| Crystal | Space group | Theory | Remark | Result | expt. |
|---|---|---|---|---|---|
| CoIn6O12 | R-3 | HSE | - | calculated minimum direct band gap 0.40 eV | - |
| CaBeGe2As4 | I-4 | B3LYP | - | calculated minimum direct band gap 1.18 eV; calculated band gap including spin-orbit coupling 1.08 eV; ρ 4.08 g/cm3; formation energy ΔE_cp relative to the most competing phases 203 meV/atom | - |
| hexagonal InGaO3 | P63/mmc | HSE | - | calculated minimum direct band gap 3.58 eV | InGaO3 (β-Ga2O3 type, C2/m): band gap 3.3 eV (approximate) |
| Nd3GaO6 | Cmc21 | r2SCANh | 4f levels left out | calculated minimum direct band gap 5.31 eV; calculated band gap including spin-orbit coupling 5.14 eV | - |
| ZnInAsTe | R3m | r²SCAN | - | calculated minimum direct band gap 0.62 eV | - |
| KNa2Sb | Fm-3m | r2SCAN+rVV10 | - | calculated minimum direct band gap 1.49 eV | band gap 1.0 eV (cubic, AlCu2Mn type, p-type) |
| Lu(OH)2Cl | P21/m | HSE | - | calculated minimum direct band gap 6.36 eV | - |
| BaMn2(PO4)2 | R-3 | r2SCAN+U | - | calculated minimum direct band gap 4.81 eV; calculated band gap including spin-orbit coupling 4.65 eV | - |
| strontium gallium tantalate | I4/m | r2SCANh | - | calculated minimum direct band gap 5.50 eV; calculated band gap including spin-orbit coupling 5.39 eV; ρ 7.12 g/cm3; formation energy ΔE_cp relative to the most competing phases -37 meV/atom | - |
| MgAl2Te2S2 | R-3m | HSE | - | calculated minimum direct band gap 3.64 eV | - |
| Sr2Cu2ZrS5 | C2/m | HSE | - | calculated minimum direct band gap 1.14 eV | - |
| TiO(SO4) | C2/c | HSE | - | calculated minimum direct band gap 4.31 eV | - |
| scheelite-type strontium molybdate | - | HSE | - | calculated minimum direct band gap 5.41 eV; calculated band gap including spin-orbit coupling 5.41 eV; ρ 4.65 g/cm3; formation energy ΔE_cp relative to the most competing phases -267 meV/atom | density 4.662 g/cm³ (298 K) |
| indium gallium zinc oxide | R3m | HSE | - | calculated minimum direct band gap 3.01 eV; calculated band gap including spin-orbit coupling 3.00 eV | ZnInGaO4 (R-3m): band gap 3.5 eV (single crystal); ZnInGaO4 (phase not stated): band gap 3.4 eV |
| spinel CuIn5S8 | - | HSE | - | calculated minimum direct band gap 1.16 eV; calculated band gap including spin-orbit coupling 1.08 eV; ρ 4.80 g/cm3; formation energy ΔE_cp relative to the most competing phases 0 meV/atom | Cu0.5In2.5S4 (alloy, spinel, Fd-3m): density 4.85 g/cm³ (X-ray density); CuIn5S8 (alloy, Fd-3m): smallest direct gap 1.62 eV (300 K, photoresponse edge of a surface barrier), band gap 1.5 eV (optical gap) |
| Zn3WN4 | Pmn21 | HSE | - | calculated minimum direct band gap 4.04 eV; calculated band gap including spin-orbit coupling 3.83 eV; ρ 7.36 g/cm3; formation energy ΔE_cp relative to the most competing phases -126 meV/atom | band gap 4.0 eV (powder, diffuse reflectance) |
| Zn2Ti3O8 | P4332 | HSE | - | calculated minimum direct band gap 4.49 eV; ρ 4.53 g/cm3; formation energy ΔE_cp relative to the most competing phases -13 meV/atom | density 4.52 g/cm³ (ordered spinel, X-ray density) |
| Mg4Te3S | Pmm2 | HSE | - | calculated minimum direct band gap 2.73 eV; calculated band gap including spin-orbit coupling 2.55 eV | - |
| CdZn4Se5 | I-4m2 | HSE | - | calculated minimum direct band gap 2.11 eV | Cd0.2Zn0.8Se (alloy, zincblende, F-43m): band gap 2.37 eV (film, 300 K, spectroscopic ellipsometry) |
| Sr4BiI5 | C2/m | HSE | - | calculated minimum direct band gap 2.01 eV | - |
| Zn2Sn2AsP3 | C2 | r2SCANh | - | calculated minimum direct band gap 1.52 eV; calculated band gap including spin-orbit coupling 1.49 eV; ρ 4.81 g/cm3; formation energy ΔE_cp relative to the most competing phases 3 meV/atom | - |
| RbCuO2 | Cmcm | r2SCAN+U+rVV10 | - | calculated minimum direct band gap 1.92 eV | - |
| OsAs12O20 | I23 | HSE | - | calculated minimum direct band gap 1.90 eV | - |
| Y2CS | P63/mmc | r²SCAN | - | calculated minimum direct band gap 0.59 eV | - |
| Na2Mn(SO4)2 | C2/c | r2SCAN+U | - | calculated minimum direct band gap 5.05 eV | - |
| Sc4Ti3O12 | P-1 | HSE | - | calculated minimum direct band gap 4.53 eV | - |
| Sr2Hf7O16 | R-3 | HSE | - | calculated minimum direct band gap 6.34 eV; calculated band gap including spin-orbit coupling 6.14 eV | - |
| Ir2S3 | Pbcn | HSE | - | calculated minimum direct band gap 1.83 eV | - |
| In2SnS | I-42d | HSE | - | calculated minimum direct band gap 0.23 eV | - |
| chalcopyrite zinc germanium phosphide | - | HSE | - | calculated minimum direct band gap 2.02 eV; calculated band gap including spin-orbit coupling 1.86 eV | smallest direct gap 2.37 eV (chalcopyrite, 300 K, A transition, pseudodirect material), band gap 2.2 eV |
| Cd2ZnSe3 | Imm2 | HSE | - | calculated minimum direct band gap 1.67 eV; calculated band gap including spin-orbit coupling 1.55 eV | Cd2ZnSe3 (alloy, P63mc): band gap 1.99 eV (295 K, photoluminescence) |
| Sr2AmZrO6 | P4/mmm | HSE | - | calculated minimum direct band gap 2.74 eV | - |